## CaCu5-type Co5La, biaxially strained by +1% in the (0001) plane
DFT (PBE) results
lattice parameter a: 5.086 Å
cell length c: 3.917 Å
density ρ: 8.205 g/cc
average nearest-neighbor distance: 2.529 Å
minimum first-shell distance around Co: 2.448 Å
distance from Co to its farthest first-shell neighbor: 2.543 Å
experiment: unstrained Co5La (P6/mmm): a = 5.11, c = 3.97 Å, density 8.03 g/cm³ (approximate)

## Fe7BiO12 (Cm)
PBE+U results
lattice parameter a: 10.66 Å
unit-cell parameter b: 7.626 Å
cell length c: 7.544 Å
β (conventional cell): 134.5 deg

## GeSi5C6 (P3m1), at p = 6 GPa
DFT (PBE) results
lattice parameter a: 3.093 Å
cell length c: 15.18 Å
density ρ: 3.765 g/cc
average nearest-neighbor distance: 1.885 Å
minimum first-shell distance around Ge: 1.920 Å
distance from Ge to its farthest first-shell neighbor: 1.982 Å

## In2PSb (P4/mmm)
DFT (PBEsol) results
lattice parameter a: 4.095 Å
cell length c: 5.763 Å
density ρ: 6.570 g/cc
average nearest-neighbor distance: 2.881 Å

## Al2MnLa (P4/mmm)
DFT (PBEsol) results
lattice parameter a: 3.049 Å
cell length c: 7.639 Å
density ρ: 5.793 g/cc
average nearest-neighbor distance: 2.667 Å

## TiHfPb2O6 (Pmm2), biaxially strained by +0.5% in the (100) plane
DFT (PBEsol) results
lattice parameter a: 4.001 Å
unit-cell parameter b: 7.975 Å
cell length c: 4.200 Å
density ρ: 9.130 g/cc
average nearest-neighbor distance: 2.042 Å
minimum first-shell distance around Pb: 2.491 Å

## GaAuK2H6 (Fm-3m), at p = 3 GPa
DFT (PBEsol) results
lattice parameter a: 7.626 Å
density ρ: 5.255 g/cc
average nearest-neighbor distance: 2.060 Å
average of the 6 shortest interatomic distances from the Au site: 1.900 Å

## RbRu4O8 (I4/m), +1.2% biaxial strain in the (001) plane
DFT (PBEsol) results
lattice parameter a: 9.985 Å
cell length c: 3.128 Å
density ρ: 6.578 g/cc
average nearest-neighbor distance: 2.036 Å
minimum first-shell distance around Ru: 1.927 Å
distance from Ru to its farthest first-shell neighbor: 2.038 Å

## CuAsBr2I2 (P2/m), at 1.5 GPa
PBE+D3(BJ) results
lattice parameter a: 6.092 Å
unit-cell parameter b: 3.881 Å
cell length c: 6.838 Å
density ρ: 5.673 g/cc
average nearest-neighbor distance: 2.709 Å
average of the 6 shortest interatomic distances from the As site: 2.742 Å

## Zr2Se3Te (Cm), biaxially strained by -0.5% in the (100) plane
r2SCAN+D3(BJ) results
lattice parameter a: 14.39 Å
unit-cell parameter b: 3.814 Å
cell length c: 6.609 Å
density ρ: 5.633 g/cc
average nearest-neighbor distance: 2.715 Å
minimum first-shell distance around Zr: 2.667 Å

## alpha-cesium chloride
DFT (PBE) results
lattice parameter a: 4.206 Å
density ρ: 3.757 g/cc
average nearest-neighbor distance: 3.643 Å
minimum first-shell distance around Cl: 3.643 Å
distance from Cl to its farthest first-shell neighbor: 3.643 Å
experiment: a = 4.11 Å (CsCl type, form stable below 445 C), density 3.988 g/cm³ (single crystal, 298 K)

## SnGeF8 (C2/m), uniaxial [010] strain of +1%
PBE+D3(BJ) results
lattice parameter a: 9.233 Å
unit-cell parameter b: 4.048 Å
cell length c: 7.941 Å
density ρ: 4.242 g/cc
average nearest-neighbor distance: 1.861 Å
minimum first-shell distance around Sn: 1.892 Å

## Sn2Zn3Ag3 (Pm), biaxially strained by -0.5% in the (010) plane
DFT (r2SCAN) results
lattice parameter a: 5.651 Å
unit-cell parameter b: 4.343 Å
cell length c: 6.138 Å
density ρ: 8.347 g/cc
average nearest-neighbor distance: 2.734 Å

## ZnGeCSe (I2_12_12_1), biaxially strained by +1.5% in the (100) plane
DFT (PBEsol) results
lattice parameter a: 4.834 Å
unit-cell parameter b: 5.179 Å
cell length c: 10.76 Å
density ρ: 5.646 g/cc
average nearest-neighbor distance: 2.110 Å
minimum first-shell distance around Ge: 1.967 Å

## Ga2Co6Zr3 (Im-3m)
DFT (PBE) results
lattice parameter a: 8.562 Å

## ZrTiGe2Si2 (F222), -1.5% biaxial strain in the (001) plane
DFT (PBE) results
lattice parameter a: 4.994 Å
unit-cell parameter b: 8.556 Å
cell length c: 8.979 Å
density ρ: 5.896 g/cc
average nearest-neighbor distance: 2.655 Å
minimum first-shell distance around Si: 2.643 Å